CsKAg2O4 (space group C2) by MS2 (remark: doubtful) => electron band mass 1.79 m₀
ThSi2-type YSi2 (space group I41/amd) by r2SCAN-L => volume per atom 19.1 A^3/atom; vs experiment: YSi2 (P6/mmm): volume 17.53 Å³/atom (diffraction)
Cr3Al (space group Pm-3n) by r2SCAN => mean density of states in a window of roughly ±0.2 eV centred on E<sub>F</sub> 0.678 states/eV per atom
Au<sub>5</sub>PtCr<sub>2</sub> (space group I4/mmm) by WC => total magnetic moment per atom 1.09 Bohr magnetons per atom
K2SnHfSe4 (space group P2/m), +3.38% shear strain between [100] and [010] by LDA => energy relative to the unstrained structure 3.190 meV per atom, shear stress 1.150 GPa
AlGa<sub>2</sub>InP<sub>4</sub> (space group I-4) by HSE06 => volume per atom 21.6 A^3/atom
FrI4K3 (space group Cmmm) by HSE06 => calculated direct band gap 4.644 eV
ZnNa<sub>4</sub>As<sub>2</sub> (space group R-3m) by PBEsol => electron band mass 0.15 m₀
TaNi2In (space group Fm-3m) by r2SCAN (remark: without LO-TO splitting) => ω<sub>max</sub>(Γ) 198 cm⁻¹
TiBaAs<sub>2</sub> (space group P6<sub>3</sub>/mmc), +2.4% biaxial strain in the (0001) plane by SevenNet-0 (machine-learned potential) => volume per atom 26.3 A^3/atom
Mg<sub>4</sub>P<sub>6</sub>Sb<sub>12</sub>S (space group I-43m) by LDA => volume per atom 31.6 A^3/atom
GaZrSc<sub>2</sub>C (space group P4/mmm) by r2SCAN => ρλ along the c-axis 16.32 10⁻¹⁶ Ω m²